DFT results

DD-RSH-CAM run on triclinic SrAs2SeS3 (space group P1) finished: computed band-gap energy = 2.5 eV
HISS run on orthorhombic In2Ga3P3TeSe2 (space group Pmm2) (remark: doubtful) finished: computed band-gap energy = 0.8 eV
GFN1-xTB (tight binding) run on monoclinic ZrS3 (space group P21/m), +3% uniaxial strain along [010], other dimensions held (remark: doubtful: it relaxed to a cell whose proportions differ from the given one's by over 8%) finished: computed band-gap energy = 1.1 eV [observed: unstrained ZrS3 (monoclinic, P21/m): optical gap = 2.17 eV (single crystal, optical transmission)]
DFT (LDA) run on monoclinic Sn2Si3 (space group Cm), on the lattice of Ge2Si3 finished: computed band-gap energy = 0.0 eV
DFT-HSE06 run on orthorhombic ZnCdI4 (space group P2221) finished: computed band-gap energy = 3.7 eV
HSE06+D3(BJ) run on triclinic In2Se5S (space group P1) finished: computed band-gap energy = 1.4 eV
AM05 run on Ca2AlTaO6 (space group Fm-3m), on the lattice of Sr2AlTaO6 finished: computed band-gap energy = 3.5 eV
DFT-HSE06 run on InGa3NP2As (space group Pmm2), +1.5% biaxial strain in the (001) plane finished: computed band-gap energy = 0.7 eV
TASK run on monoclinic InGaAlSb2As (space group Cc) finished: computed band-gap energy = 1.4 eV
SG4 run on KTlI2 (space group R3m) finished: computed band-gap energy = 2.7 eV
DFT-HSE06 run on tetragonal La2PtNiN (space group P4/mmm) finished: computed band-gap energy = 0.0 eV
DFT-HSE06 run on rhombohedral CdHgZn2Te4 (space group R3m) finished: computed band-gap energy = 1.1 eV
DFT-HSE06 run on C38-type MnAlGe, +1% biaxial strain in the (110) plane finished: computed band-gap energy = 0.0 eV [observed: unstrained MnAlGe (P4/nmm): band gap = 0 eV (metallic, no gap)]
DFT-HSE06 run on anatase-type ZrO2 finished: computed band-gap energy = 5.6 eV [observed: ZrO2 (phase not stated): band gap = 5.8 eV (indirect)]
PBEsol+SOC run on tetragonal YGaAl2 (space group P4/mmm) finished: computed band-gap energy = 0.0 eV
sX-LDA run on rhombohedral Ga3Al2P4As (space group R3m) finished: computed band-gap energy = 1.8 eV